* Fr2Na3Cl5 (C2/m): PET-MAD-S 1.6 (machine-learned potential) VRH shear modulus G 8.20 GPa, VRH Young's modulus 21.48 GPa, frequency of the highest optical mode at Γ in the computed cell 175.8 cm-1, νH 0.310, vL (polycrystal) 2.844 km/s, polycrystalline transverse sound velocity 1.493 km/s
* ScInO3 (Pnma): DFT-r2SCAN effective mass of electrons 0.43 m₀
* orthorhombic La₂IrNi₂ (#71): r2SCAN+rVV10 formation energy per atom -0.46 eV/atom
* tetragonal Ga₅SbAs₄ (#119): DFT-HSE06 average volume per atom 24.1 Å³ per atom
* trigonal K₂NaTa₃O₉ (#164): MACE-MPA-0+D3(BJ) (machine-learned potential) (remark: without LO-TO splitting) highest phonon wavenumber at q = 0 (without LO–TO splitting) 916 cm-1
* rhombohedral BaSrTe₂O₆ (#148): r2SCAN+D4 formation energy per atom -2.02 eV/atom
* monoclinic YScIn₂N₄ (#12): DFT-r2SCAN lowest ω_opt(Γ) (< 0 if imaginary) 121.2 cm-1, mean electronic dielectric constant ε∞ 8.063, long-wavelength refractive index n∞ averaged over polarisation directions 2.840
* tetragonal WAg₂Cu (#139): DFT-HSE06 N(E) within ~0.2 eV of EF 0.521 states/eV per atom, average Fermi velocity 4.258 10⁵ m/s
* tetragonal V₃S₂ (#139): r2SCAN+D3(BJ) unit-cell parameter a 3.074 Å, cell parameter along the c axis 15.10 Å, density ρ 5.048 g/cc, mean NN distance 2.392 Å
* tetragonal TaNb₅Ir₂ (#139): DFT-PBEsol elastic stiffness constant C33 343.4 GPa, elastic stiffness constant C44 74.67 GPa, νH 0.401, vL (polycrystal) 4.803 km/s, polycrystalline transverse sound velocity 1.955 km/s, θD from elastic constants 257.9 K
* rhombohedral Ra₄SbP₃H₄ (#160): DFT-PBEsol computed direct band gap 0.599 eV
* ilmenite NiTiO3 (R-3), +3% uniaxial strain along [1-100]: DFT-r2SCAN (remark: not the ground state) lowest ω_opt(Γ) (< 0 if imaginary) 189.8 cm-1
* tetragonal Zr₂InMg (#123): PET-OMAD-S (machine-learned potential) elastic stiffness constant C44 67.21 GPa, νH 0.290
* rhombohedral SrZrO₃ (#148): rigid-ion Morse (force field) average volume per atom 15.4 Å³ per atom; vs experiment: SrZrO3 (Pnma): volume = 13.79 Å³/atom (diffraction)
* hexagonal KScO₂ (#194): DFT (LDA) (remark: doubtful: it includes the strain energy of another functional's geometry) formation energy per atom -3.15 eV/atom
* monoclinic PdTeBr₂ (#11): r2SCAN+D3(BJ) harmonic average of the effective mass of holes over crystal directions 0.648 m₀, frequency of the highest optical mode at Γ in the computed cell 222.3 cm-1
* Cs3PS3 (R3m): DFT-PBEsol elastic stiffness constant C33 48.65 GPa, elastic stiffness constant C44 8.22 GPa, νH 0.284, vL (polycrystal) 2.566 km/s, polycrystalline transverse sound velocity 1.410 km/s, θD from elastic constants 146.3 K
* tetragonal HfTiN₂S (#107), -0.5% biaxial strain parallel to (001): DFT-r2SCAN average volume per atom 18.2 Å³ per atom
* W2Ti2GeSi7 (P4mm): SOGGA11 N(E) within ~0.4 eV of EF 0.381 states/eV per atom
* trigonal MgMnTeO₆ (#149): LDA+U (remark: not the ground state) largest local spin magnetic moment μ_spin 2.902 μB
* orthorhombic LaLuO₃ (#62): SG4 lowest ω_opt(Γ) (< 0 if imaginary) 69.60 cm-1
* orthorhombic Y₂Ni₂Cu (#71): DFT-HSE06 formation energy per atom -0.38 eV/atom
* triclinic Ti₃GeN₄O₂ (#1): DFT-HSE06 (remark: doubtful) harmonic average of the effective mass of holes over crystal directions 1.825 m₀
* In2ZrF6 (C2/m), -1% uniaxial strain along [100]: DFT-PBEsol average volume per atom 18.9 Å³ per atom
* monoclinic SnGe₅N₈ (#6): DFT-PBEsol mean electronic dielectric constant ε∞ 5.502, long-wavelength refractive index n∞ averaged over polarisation directions 2.345
* PdTeO4 (C2/c): SCAN computed direct band gap 1.033 eV
* cubic PtCu₂ (#225), at the lattice parameters of PtAl₂: DFT-HSE06 (remark: without LO-TO splitting) highest phonon wavenumber at q = 0 (without LO–TO splitting) 164 cm-1
* monoclinic LuInSi₂O₇ (#5): DFT-HSE06 computed direct band gap 5.418 eV
* orthorhombic BaCu (#63): r2SCAN+SOC (remark: doubtful: it relaxed to a cell whose proportions differ from the given one's by over 8%) N(E) within ~0.2 eV of EF 0.694 states/eV per atom, average Fermi velocity 3.672 10⁵ m/s
* orthorhombic Mg₃ZnSe₄ (#65): DFT-PBEsol (remark: without LO-TO splitting) highest phonon wavenumber at q = 0 (without LO–TO splitting) 318 cm-1
* rhombohedral Rb₂Li₂SrP₂ (#166): DFT-PBEsol formation energy per atom -0.60 eV/atom
* orthorhombic MgLaNO (#26): SCAN (remark: doubtful: it includes the strain energy of another functional's geometry) formation energy per atom -2.20 eV/atom